hexagonal WB$_{3}$As$_{5}$ (space group P6$_{3}$mc)
functional: HSE06
calculated smallest direct band-gap energy E$_{g}$,dir: 0.73 eV

orthorhombic GaLaGeO$_{5}$ (space group Pbam)
functional: HSE06
calculated smallest direct band-gap energy E$_{g}$,dir: 5.13 eV

tetragonal NiMgO$_{2}$ (space group P4$_{2}$/mmc)
functional: r2SCAN+U
calculated smallest direct band-gap energy E$_{g}$,dir: 4.05 eV

LuCo₄Sn₃Sb₉ (space group R3, rhombohedral)
functional: HSE06
calculated smallest direct band-gap energy E$_{g}$,dir: 0.43 eV

Be2Al2CSe2S (space group Pmm2)
functional: HSE06
calculated smallest direct band-gap energy E$_{g}$,dir: 2.81 eV

GdScN2 (space group R-3m)
functional: HSE06
calculated smallest direct band-gap energy E$_{g}$,dir: 1.02 eV

monoclinic Hg$_{4}$As$_{6}$O$_{11}$ (space group C2/c)
functional: r2SCAN+rVV10
calculated smallest direct band-gap energy E$_{g}$,dir: 2.58 eV

Ho6WN6F6 (space group R-3)
functional: HSE06
remark: 4f levels left out
calculated smallest direct band-gap energy E$_{g}$,dir: 2.99 eV

tetragonal AlCuTe$_{2}$ (space group P$\bar{4}$m2)
functional: HSE06
calculated smallest direct band-gap energy E$_{g}$,dir: 1.64 eV
calculated E$_{g}$ (with SOC): 1.42 eV
experiment: AlCuTe2 (I-42d): band gap 2.06 eV

orthorhombic Fe$_{2}$BiGdO$_{6}$ (space group Pmn2$_{1}$)
functional: HSE06
calculated smallest direct band-gap energy E$_{g}$,dir: 3.24 eV
calculated E$_{g}$ (with SOC): 3.04 eV
experiment: Fe2BiGdO6 (alloy, Pnma): band gap 1.8 eV (UV-vis absorption)

orthorhombic W$_{3}$La$_{2}$O$_{12}$ (space group C222)
functional: r2SCAN0
calculated smallest direct band-gap energy E$_{g}$,dir: 7.00 eV
density: 4.80 g/cm³
formation energy with respect to competing phases: 151 meV atom⁻¹
experiment: W3La2O12 (C2/c): density 6570 kg/m³

cubic ordered BaHf$_{0.5}$Ti$_{0.5}$O$_{3}$ (space group Fm$\bar{3}$m)
functional: HSE06
calculated smallest direct band-gap energy E$_{g}$,dir: 3.99 eV

monoclinic TiAlYSrO$_{6}$ (space group Pc)
functional: MS2
calculated smallest direct band-gap energy E$_{g}$,dir: 2.40 eV

SnSe (space group Cmc21)
functional: HSE06
calculated smallest direct band-gap energy E$_{g}$,dir: 1.23 eV
density: 5.90 g/cm³
formation energy with respect to competing phases: 8 meV atom⁻¹
experiment: SnSe (orthorhombic (GeS-type, Pnma)): smallest direct gap 1.07 eV (single crystal, 20 K, photoreflectance); SnSe (orthorhombic, Pnma): density 6.18 g/cm³

α-GeSe (space group Pnma)
functional: HSEsol
calculated smallest direct band-gap energy E$_{g}$,dir: 1.28 eV
density: 5.60 g/cm³
formation energy with respect to competing phases: 23 meV atom⁻¹
experiment: smallest direct gap 1.15 eV (single crystal, room-temperature absorption), density 5.529 g/cm³ (orthorhombic)

Ba4GeSb4 (space group P-43n)
functional: HSE06
calculated smallest direct band-gap energy E$_{g}$,dir: 0.93 eV

IrTeSe (space group Pnma)
functional: HSE06
calculated smallest direct band-gap energy E$_{g}$,dir: 1.04 eV

orthorhombic TaAl$_{2}$LiN$_{4}$ (space group Pmn2$_{1}$)
functional: HSE06
calculated smallest direct band-gap energy E$_{g}$,dir: 4.86 eV

orthorhombic NbAl$_{2}$LiN$_{4}$ (space group Pmn2$_{1}$)
functional: HSE06
calculated smallest direct band-gap energy E$_{g}$,dir: 4.38 eV

orthorhombic Au$_{2}$BaSiSe$_{4}$ (space group I222)
functional: HSE06
calculated smallest direct band-gap energy E$_{g}$,dir: 1.55 eV

orthorhombic NbMg$_{6}$O$_{8}$ (space group Cmmm)
functional: HSE06
calculated smallest direct band-gap energy E$_{g}$,dir: 1.95 eV

tetragonal Sn$_{2}$GaAgP$_{4}$ (space group I$\bar{4}$)
functional: HSE06
calculated smallest direct band-gap energy E$_{g}$,dir: 0.85 eV
calculated E$_{g}$ (with SOC): 0.83 eV

monoclinic BePO$_{2}$N (space group Cc)
functional: HSE06
calculated smallest direct band-gap energy E$_{g}$,dir: 8.18 eV

TiNiSi (space group F-43m)
functional: HSE06
calculated smallest direct band-gap energy E$_{g}$,dir: 1.81 eV

tetragonal In$_{3}$AuPd$_{2}$Ti$_{3}$Li$_{2}$ (space group I$\bar{4}$m2)
functional: HSEsol
calculated smallest direct band-gap energy E$_{g}$,dir: 0.97 eV
calculated E$_{g}$ (with SOC): 0.82 eV
density: 8.28 g/cm³
formation energy with respect to competing phases: 40 meV atom⁻¹

hexagonal MgSi$_{4}$C$_{4}$ (space group P6$_{3}$/mmc)
functional: HSE06
calculated smallest direct band-gap energy E$_{g}$,dir: 3.37 eV
density: 3.16 g/cm³

LiInTe2 (space group R-3m)
functional: HSE06
calculated smallest direct band-gap energy E$_{g}$,dir: 0.55 eV
experiment: LiInTe2 (chalcopyrite, I-42d): band gap 1.46 eV

orthorhombic ordered Cd$_{0.5}$Zn$_{0.5}$Sb (space group Pca2$_{1}$)
functional: HSE06
calculated smallest direct band-gap energy E$_{g}$,dir: 0.94 eV

monoclinic SnPtO$_{4}$ (space group P2/m)
functional: HSE06
calculated smallest direct band-gap energy E$_{g}$,dir: 1.54 eV

monoclinic CdAu$_{2}$Cs$_{2}$P$_{2}$ (space group C2/m)
functional: r2SCANh
calculated smallest direct band-gap energy E$_{g}$,dir: 2.34 eV
calculated E$_{g}$ (with SOC): 1.87 eV
density: 5.18 g/cm³
formation energy with respect to competing phases: 17 meV atom⁻¹

hexagonal AcKTe$_{2}$ (space group P6$_{3}$/mmc)
functional: HSE06
calculated smallest direct band-gap energy E$_{g}$,dir: 2.83 eV
calculated E$_{g}$ (with SOC): 2.22 eV

rhombohedral B$_{3}$P$_{2}$S (space group R$\bar{3}$m)
functional: HSE06+D3
calculated smallest direct band-gap energy E$_{g}$,dir: 1.68 eV
density: 2.92 g/cm³
formation energy with respect to competing phases: 90 meV atom⁻¹